| Formula | Symmetry | Case | observed | Method | Remark | Result |
|---|---|---|---|---|---|---|
| gamma-tellurium dioxide | - | applied [010]–[001] shear of +3% | unstrained TeO2 (alpha-TeO2 tetragonal, P41212): highest zone-centre phonon = 784 cm⁻¹ (single crystal, polarized Raman) | N12 | without LO-TO splitting | highest optical phonon frequency at Γ 805 cm⁻¹ |
| Au2InGaTe4 | I-42m | - | - | DFT (PBEsol) | - | elastic stiffness constant C44 23.90 GPa; Hill-averaged Poisson ratio 0.359; aggregate compressional wave velocity V_P 3.188 km s⁻¹; polycrystalline transverse sound velocity 1.496 km s⁻¹; Debye temperature from elastic wave velocities 159.4 K |
| La2YMg | Pmmm | - | - | AM05 | - | calculated electronic band gap 0.0 eV |
| Zr4FeCo | I422 | - | - | hybrid DFT (HSE06) | - | mean atomic volume 18 Å3/atom |
| CaAg5 | P6/mmm | - | - | hybrid DFT (HSE06) | - | calculated electronic band gap 0.0 eV |
| In3As2 | R-3m | - | - | DFT (r2SCAN) | - | wavenumber of the lowest-lying optical phonon at the Brillouin zone centre (negative if imaginary) 58.40 cm⁻¹ |
| InAl3P3Sb | Pmm2 | under biaxial strain of -1.5% in the (001) plane | - | DFT (LDA) | - | mean atomic volume 23 Å3/atom |
| orthorhombic SrCuO2 | - | under biaxial strain of -3% in the (010) plane, other dimensions fixed | - | DFT (r2SCAN) | doubtful: a missing or small moment may come from starting with too little spin, or none | density of states within about 0.2 eV of the Fermi energy 0.167 states/eV per atom |
| Ir6Cd3Al2Ga | Cmmm | - | - | hybrid DFT (HSE06) | - | heat of formation -0.4 eV/atom |
| ordered Sc0.75In0.25N | C2/m | - | - | hybrid DFT (HSE06) | - | calculated min. direct gap 2.416 eV |
| RhNiCuAl3 | Amm2 | - | - | DFT (PBEsol) | - | heat of formation -0.5 eV/atom |
| Li2Mg2TlGaO6 | C2 | under biaxial strain of -0.75% in the (001) plane | - | DFT (PBEsol) | - | mean atomic volume 10 Å3/atom |
| SrPd2As2 | I4/mmm | - | - | SCAN | doubtful: it includes the strain energy of another functional's geometry | heat of formation -0.9 eV/atom |
| La6Ga2NO | Fm-3m | - | - | DFT (r2SCAN) | - | heat of formation -1.3 eV/atom |
| K3Ag3BiP | R3m | - | - | DFT (r2SCAN) | - | direction-averaged hole mass m_h (harmonic mean) 0.681 mₑ; largest normal-mode wavenumber at the simulation cell's Brillouin-zone center 297.6 cm⁻¹; enthalpy of mixing ΔH_mix from the R-3m end members K3Ag3Bi2 and K3Ag3P2 15.44 meV atom⁻¹ |
| In2PbBr2I2 | C2/m | - | - | r2SCAN+rVV10 | - | mean atomic volume 37 Å3/atom |
| ordered Sc0.75Al0.25N | I4/mmm | under biaxial strain of -1% in the (001) plane | - | hybrid DFT (HSE06) | - | calculated electronic band gap 1.4 eV |
| AgLiCdO2 | C2/m | - | - | vdW-DF-C09 | doubtful: it includes the strain energy of another functional's geometry | heat of formation -1.0 eV/atom |
| Cr3Si-type Mo3Sn | - | - | - | r2SCAN+rVV10 | - | density of states within about 0.2 eV of the Fermi energy 0.561 states/eV per atom |
| TiSiC2 | P-4m2 | uniaxial strain ∥ [100]: +0.8% | - | DFT (r2SCAN) | - | wavenumber of the lowest-lying optical phonon at the Brillouin zone centre (negative if imaginary) 274.3 cm⁻¹; Tr(κ_L)/3 at room temperature 100.9 W/m·K; lattice thermal conductivity perpendicular to the c axis at room temperature 117.5 W/m·K; lattice thermal conductivity in the c direction at room temperature 67.77 W/m·K; isotropic average of the lattice thermal conductivity tensor at room temperature in the absence of isotopic disorder 112.1 W/m·K |
| Y2ZrScP2 | Immm | - | - | DFT (r2SCAN) | - | distance from scandium to the furthest atom in its first coordination sphere 2.851 angstrom |
| caesium dichlorobromide | R-3m | - | - | PET-MAD-S 1.6 (machine-learned potential) | - | wavenumber of the lowest-lying optical phonon at the Brillouin zone centre (negative if imaginary) 56.49 cm⁻¹ |
| TaIrNi | P63/mmc | - | - | DFT (PBEsol) | - | mean atomic volume 14 Å3/atom |
| LaZnGa2Al4 | P4/mmm | - | - | DFT (PBEsol) | - | heat of formation -0.3 eV/atom |
| Li2NaInCl6 | R3 | under biaxial strain of -2.4% in the (10-10) plane | - | CAM-B3LYP | - | calculated electronic band gap 8.1 eV |
| MgHfIrAl | F-43m | - | - | rSCAN | - | heat of formation -0.7 eV/atom |
| Ga3BN2P2 | P-4m2 | - | - | hybrid DFT (HSE06) | - | calculated min. direct gap 1.089 eV |
| Cs2PdF3Cl | Amm2 | - | - | DFT (PBEsol) | doubtful | electron effective mass m* 2.33 mₑ |
| LiSc2TaO6 | R3 | under biaxial strain of +2.25% in the (0001) plane, other dimensions fixed | - | QSGW | - | calculated electronic band gap 7.5 eV |
| PbGaAlSe4 | P4/nbm | - | - | hybrid DFT (HSE06) | - | a 7.724 angstrom; c 6.238 angstrom; ρ 5.530 g/cc; average nearest-neighbor distance 2.522 angstrom; average bond length from Pb to its 8 closest atoms 3.252 angstrom |
| BaLaAuS3 | Cmcm | - | - | hybrid DFT (HSE06) | - | calculated min. direct gap 2.710 eV |
| ZrTi2S3Se3 | P3m1 | - | - | EV93 | doubtful: the gap is so narrow that the bands may be crossed or inverted | calculated electronic band gap 0.1 eV |